Formula; Space group; Case; Theory; Remark; Result; observed
Ti2MnSe3S3; Cm, no. 8; -; HISS; -; net magnetization 0.33 Bohr magnetons per atom; -
C4H10N2S4; P21/c, no. 14; -; LDA; doubtful: it includes the strain energy of another functional's geometry; ΔEf -0.28 eV atom⁻¹; -
UPdZn; P-62m, no. 189; -; BEEF-vdW; not the ground state; net magnetization 0.86 Bohr magnetons per atom; -
Nb2O5; Pmma, no. 51; biaxially strained by -1% in the (001) plane; vdW-DF-C09; -; calculated minimum direct energy gap 1.924 eV; unstrained Nb2O5 (orthorhombic T-phase, Pbam): band gap = 3.42 eV (powder, UV-vis spectroscopy)
CH6BF4N3; R3m, no. 160; at a pressure of 2 GPa; HSE06+D3; -; me* 2.01 m0; -
Hg3S2Te; Imm2; -; Stillinger-Weber (force field); -; volume per atom 27.6 Å³/atom; -
Pt2CoPdNi4Si4; Pmm2, no. 25; -; HSEsol; -; calculated bandgap 0.00 eV; -
W2MoVTe8; P3m1, no. 156; biaxially strained by +0.75% in the (0001) plane; r2SCAN+rVV10; -; strain perpendicular to the (0001) plane -0.410 %; -
ordered Cd0.5Zn0.5S0.5Se0.5; R3m, no. 160; applied [1-100]–[0001] shear of +1.12%; r²SCAN; -; "directional harmonic mean hole mass ⟨1/mh*⟩⁻¹ 0.373 m0; strain-induced change in total energy 0.144 meV/atom; shearing stress (τ) 0.187 GPa"; -
Cr2Ni3; I4/mmm, no. 139; -; PBEsol; -; N(E) within ~0.2 eV of EF 1.255 states/eV per atom; -
Pb5Bi2O2; P4/mmm, no. 123; using the Ba5Bi2O2 cell parameters; SCAN; doubtful; N(E) within ~0.2 eV of EF 0.129 states/eV per atom; -
YHfNO2; I212121, no. 24; at a pressure of 10 GPa; HSE06; -; "lattice constant a 5.566 Å; b lattice parameter 5.639 Å; unit cell dimension c 7.848 Å; theoretical density 8.450 g/cm3; mean nearest-neighbor separation 2.095 Å; minimum distance from Y to its nearest neighbors 2.223 Å"; -
Pr2Fe2O3Se2; I4/mmm, no. 139; -; HSE06; -; largest local spin magnetic moment μ_spin 3.289 Bohr magnetons; -
Pb3SnS4; P4/mmm; Pm-3m order; PBE0; doubtful: it includes the strain energy of another functional's geometry; ΔE vs. Pmn21 order 16.06 meV/atom; -
AgCu2AsSe4; P-42m, no. 111; -; r²SCAN; doubtful: it relaxed to a cell whose proportions differ from the given one's by over 8%; N(E) within ~0.2 eV of EF 0.583 states/eV per atom; -
ordered In0.75Ga0.25As0.5Sb0.5; Fmm2, no. 42; biaxially strained by +0.75% in the (001) plane; PBEsol; -; "lattice constant a 8.796 Å; b lattice parameter 8.842 Å; unit cell dimension c 12.29 Å; theoretical density 5.613 g/cm3; mean nearest-neighbor separation 2.604 Å; minimum distance from In to its nearest neighbors 2.661 Å"; -
CrTiN2; Pm, no. 6; using the CrWN2 cell parameters; OFR2; -; net magnetization 0.00 Bohr magnetons per atom; -
Ga3B5N7P; P3m1, no. 156; -; SevenNet-0 (machine-learned potential); -; volume per atom 8.7 Å³/atom; -
MnRu5Sn6; C2/m, no. 12; -; r2SCAN+rVV10; -; volume per atom 19.5 Å³/atom; -
Mg2Ru2O7; Fd-3m; -; SevenNet-0 (machine-learned potential); -; "speed of sound (longitudinal, polycrystalline) 7.015 km s⁻¹; polycrystalline shear wave velocity 3.674 km s⁻¹; ΘD (elastic) 545.0 K"; -
carobbiite (KF); -; -; CHGNet 0.3.0 (machine-learned potential); -; volume per atom 20.5 Å³/atom; volume = 19.11 Å³/atom (diffraction)
In2Ga2N3As; R3m, no. 160; -; vdW-DF-C09; -; N(E) within ~0.2 eV of EF 0.089 states/eV per atom; -
C7H8Se; P21, no. 4; -; PBEsol+D3(BJ); -; calculated minimum direct energy gap 3.012 eV; -
Hf4Fe3Rh; Pmmm, no. 47; -; r²SCAN; -; "N(E) within ~0.2 eV of EF 0.510 states/eV per atom; spin polarization near EF 51.19 %; largest local spin magnetic moment μ_spin 1.044 Bohr magnetons"; -